Simulation summary

B3PW91 gives PdBaO3 (P63mc) (-2.4% uniaxial strain parallel to [11-20]) a calculated band gap of 3.5 eV.

DFT-LDA gives cubic cesium calcium bromide (+0.5% uniaxial strain parallel to [001]) a calculated band gap of 4.1 eV.

hybrid DFT (HSE06) predicts that La2Zn (P4/mmm) has a calculated band gap of 0.0 eV.

r²SCAN0 predicts that ScLuGe2O7 (C2) has a calculated band gap of 7.1 eV.

hybrid DFT (HSE06) predicts that Bi2Mg4O (I4/mmm) has a calculated band gap of 0.3 eV.

GFN1-xTB (tight binding) predicts that ordered Sn0.125Si0.875 (Cm) (-0.8% equibiaxial strain in (001)) (remark: doubtful: the gap is so narrow that the bands may be crossed or inverted) has a calculated band gap of 0.1 eV.

DFT (PBEsol) predicts that Cd4PbTeSe4 (Cm) has a calculated band gap of 1.2 eV.

GW (G₀W₀@PBE) gives Li3Sb (lithium antimonide) (Fm-3m) (+3% equibiaxial strain in (001)) a calculated band gap of 1.2 eV. Measurements on unstrained Li3Sb (β, Fm-3m) find a band gap of 1.25 eV.

hybrid DFT (HSE06) gives InScLu2O (P4/mmm) a calculated band gap of 0.0 eV.

GW (G₀W₀@r²SCAN) predicts that K2Zn2STe2 (C2/m) has a calculated band gap of 2.9 eV.

DSH predicts that ordered Si0.5Ge0.5Cl2 (Pmn21) has a calculated band gap of 4.1 eV.

hybrid DFT (HSE06) predicts that Bi2Au3Na2Cs (R-3m) has a calculated band gap of 0.4 eV.

hybrid DFT (HSE06) predicts that Al2AgKS4 (I-42m) has a calculated band gap of 2.9 eV.

DFT (r2SCAN) predicts that Ag4HfMg (Cmmm) (under 6 GPa) has a calculated band gap of 0.0 eV.

SCAN+rVV10 predicts that TiHfO (P3m1) has a calculated band gap of 0.0 eV.

rSCAN gives Al3PAs2 (P3m1) a calculated band gap of 1.7 eV.

DFT (PBEsol) gives Ga2CoRu (P4/mmm) (lattice parameters set to RuPtGa2 values) a calculated band gap of 0.0 eV.

LDA+SOC gives BeK2Cs2As2 (R-3m) a calculated band gap of 0.8 eV.

DFT-LDA predicts that AlSiS3 (P-31m) (lattice parameters set to InSiS3 values) has a calculated band gap of 1.5 eV.

DFT (r2SCAN) gives KTlHfF6 (P312) a calculated band gap of 5.3 eV.

PBEsol+U gives SrCuLaSe3 (P21/m) a calculated band gap of 0.9 eV.

hybrid DFT (HSE06) gives B4PAs2Sb (R3m) (+1% biaxial strain in (11-20), no Poisson relaxation) a calculated band gap of 1.1 eV.

hybrid DFT (HSE06) predicts that CaScCu2Pb2 (P-3m1) (+0.5% biaxial strain in the (0001) plane) has a calculated band gap of 0.0 eV.

HSE12s+SOC gives SnBa3S4 (Pmm2) (under 4 GPa) a calculated band gap of 1.2 eV.

DFT (PBEsol) gives TiMo5 (Cmmm) a calculated band gap of 0.0 eV.

vdW-DF2 predicts that Co4Ir2Ni3 (C2/m) has a calculated band gap of 0.0 eV.

SCAN0 predicts that TiRb2Cl4Br2 (I4/mmm) (+2.4% biaxial strain in (001), no Poisson relaxation) has a calculated band gap of 4.1 eV.

hybrid DFT (HSE06) predicts that AgGaSn2 (P4/mmm) has a calculated band gap of 0.0 eV.

hybrid DFT (HSE06) predicts that Cu2GeS3 (copper germanium sulfide) (Imm2) (remark: doubtful) has a calculated band gap of 0.6 eV. In experiments on Cu2GeS3 (Cc), the band gap is 1.65 eV (powder, 295 K, quantum-efficiency edge).

hybrid DFT (HSE06) predicts that RbAgS (P63/mmc) has a calculated band gap of 1.3 eV.

hybrid DFT (HSE06) predicts that SnInCdMgSr (C2) has a calculated band gap of 0.0 eV.

HISS+SOC gives GaMgPt2 (P4/mmm) a calculated band gap of 0.0 eV.